Task: estimate the DFT (r2SCAN) result for Ti₅ScN₆ in C2/m (remark: metallic, and in good metals electrons carry most of the heat).
Answer: electronic thermal conductivity by Wiedemann Franz at 300 K 30 W/(m K), bulk over shear modulus 1.44, longitudinal sound speed 10.2 km/s, transverse sound speed 6.11 km/s, mean sound speed 6.76 km/s, Debye temperature 942 K and minimum lattice thermal conductivity 2.7 W/(m K)

Task: estimate the DFT (r2SCAN) result for AlGa₃Ti₄ in Pmmm (remark: metallic, and in good metals electrons carry most of the heat).
Answer: electronic thermal conductivity by Wiedemann Franz at 300 K 45 W/(m K), bulk over shear modulus 1.57, longitudinal sound speed 6.41 km/s, transverse sound speed 3.77 km/s, mean sound speed 4.17 km/s, Debye temperature 498 K and minimum lattice thermal conductivity 1.2 W/(m K)

Q: What does DFT (r2SCAN) give for Ir₃V in P6₃/mmc (remark: metallic, and in good metals electrons carry most of the heat)?
A: The electronic thermal conductivity by Wiedemann Franz at 300 K is 61 W/(m K), the bulk over shear modulus is 1.72, the longitudinal sound speed is 5.73 km/s, the transverse sound speed is 3.28 km/s, the mean sound speed is 3.65 km/s, the Debye temperature is 453 K and the minimum lattice thermal conductivity is 1.2 W/(m K).

Q: What does DFT (r2SCAN) give for V2WMo2 in R-3m (remark: metallic, and in good metals electrons carry most of the heat)?
A: The electronic thermal conductivity by Wiedemann Franz at 300 K is 100 W/(m K), the bulk over shear modulus is 2.66, the longitudinal sound speed is 5.91 km/s, the transverse sound speed is 2.96 km/s, the mean sound speed is 3.32 km/s, the Debye temperature is 403 K and the minimum lattice thermal conductivity is 1.1 W/(m K).

Task: estimate the DFT (r2SCAN) result for SnScBa in P4/nmm (remark: metallic, and in good metals electrons carry most of the heat).
Answer: electronic thermal conductivity by Wiedemann Franz at 300 K 9.4 W/(m K), bulk over shear modulus 1.61, longitudinal sound speed 3.51 km/s, transverse sound speed 2.04 km/s, mean sound speed 2.27 km/s, Debye temperature 207 K and minimum lattice thermal conductivity 0.40 W/(m K)

Q: What does DFT (r2SCAN) give for CuPdMgY in F4̄3m (remark: metallic, and in good metals electrons carry most of the heat)?
A: The electronic thermal conductivity by Wiedemann Franz at 300 K is 31 W/(m K), the bulk over shear modulus is 4.38, the longitudinal sound speed is 4.19 km/s, the transverse sound speed is 1.75 km/s, the mean sound speed is 1.98 km/s, the Debye temperature is 222 K and the minimum lattice thermal conductivity is 0.61 W/(m K).

Task: estimate the DFT (r2SCAN) result for Al₅CoTi in P4/mmm (remark: metallic, and in good metals electrons carry most of the heat).
Answer: electronic thermal conductivity by Wiedemann Franz at 300 K 66 W/(m K), bulk over shear modulus 1.45, longitudinal sound speed 7.90 km/s, transverse sound speed 4.74 km/s, mean sound speed 5.24 km/s, Debye temperature 632 K and minimum lattice thermal conductivity 1.6 W/(m K)

Task: estimate the DFT (r2SCAN) result for Ni in Fm-3m (remark: metallic, and in good metals electrons carry most of the heat).
Answer: electronic thermal conductivity by Wiedemann Franz at 300 K (PBEsol) 430 W/(m K), bulk over shear modulus 2.01, longitudinal sound speed 6.29 km/s, transverse sound speed 3.44 km/s, mean sound speed 3.83 km/s, Debye temperature 521 K and minimum lattice thermal conductivity 1.5 W/(m K)
In the lab, it shows a longitudinal speed of sound of 5.6 km/s (isotropic), a transverse speed of sound of 2.96 km/s (polycrystal, 293 K), a mean speed of sound of 3.367 km/s (Debye average of CRC Handbook measured speeds) and a Debye temperature of 450 K (fcc).